compound	symmetry	system	functional	remark	result	observed
intermetallic BaScMg	Imma	-	HSE12s	-	calculated bandgap energy 0.0 eV	-
orthorhombic GeNi	-	ε_[010] = +1.5%, uniaxial	GGA-PBEsol	-	λ 0.198; electron mean free path λ (300 K) 14.18 nm	-
LaPbSOCl	Pm	-	GGA-PBEsol	doubtful	hole effective mass mh* harmonically averaged over directions 2.522 mₑ	-
magnesium zinc mercury sulfide (Mg2ZnHgS4)	P-42m	-	PET-OMat-S (machine-learned potential)	-	heat of formation -0.9 eV atom⁻¹	-
C2LiO2	C2/m	-	HSE	-	a-axis length 7.316 angstrom; lattice parameter b 9.505 angstrom; c-axis lattice parameter 3.349 angstrom; mass density 1.855 g/cc; average nearest-neighbor distance ⟨dNN⟩ 1.386 angstrom; interaxial angle β in the conventional cell 104.5 °	a = 7.107, b = 9.563, c = 3.297 Å (295 K, X-ray powder diffraction, on the paper's own axes)
rock-salt OZn	Fm-3m	ε_[001] = +0.5%, uniaxial	AM05	-	ΔE vs. the undeformed cell 0.094 meV atom⁻¹; axial stress under uniaxial loading (tensile positive) 0.586 GPa	-
MoAu4	R-3m	-	r²SCAN	-	lowest optical phonon frequency at Γ (imaginary shown as negative) 27.98 1/cm	-
yttrium cobalt boride (YCo3B2)	P6/mmm	at 5 gigapascals	LAK	-	N(E) within ~0.2 eV of EF 0.493 states/eV per atom	-
lithium thallium bromide (LiTlBr2)	Cmcm	-	r²SCAN+rVV10+SOC	-	hole effective mass mh* harmonically averaged over directions 0.699 mₑ	-
LuNiAs	P63/mmc	-	r²SCAN	-	bulk elastic modulus 123 GPa	-
AlPbP	R3m	-	GGA-PBEsol	-	N(E) within ~0.2 eV of EF 0.407 states/eV per atom	-
Sb2SeY3	P-3m1	-	PET-OMat-S (machine-learned potential)	-	second-order elastic constant C44 51.40 GPa; Poisson's ratio νH in the Hill approximation 0.266; longitudinal sound velocity vl (polycrystalline) 4.303 km s⁻¹; aggregate shear-wave velocity VS 2.429 km s⁻¹; Debye temperature (elastic) 265.2 K	-
AsB2Bi3In2	C2	-	r²SCAN	-	N(E) within ~0.2 eV of EF 0.025 states/eV per atom	-
Cs4CuO2RbS	P4/mmm	-	DD-r²SCANH+SOC	-	calculated smallest valence-to-conduction band gap at the same k-point 3.462 eV	-
intermetallic LiY4Zn2Al	R-3m	-	r²SCAN	-	N(E) within ~0.2 eV of EF 0.936 states/eV per atom	-
yttrium rhodium copper silicide (YRhCuSi2)	I-4m2	in the YAuCuSi2 lattice	r²SCAN	-	average nearest-neighbor distance ⟨dNN⟩ 2.569 angstrom; mean bond length between the Rh site and its 4 nearest neighbours 2.428 angstrom	-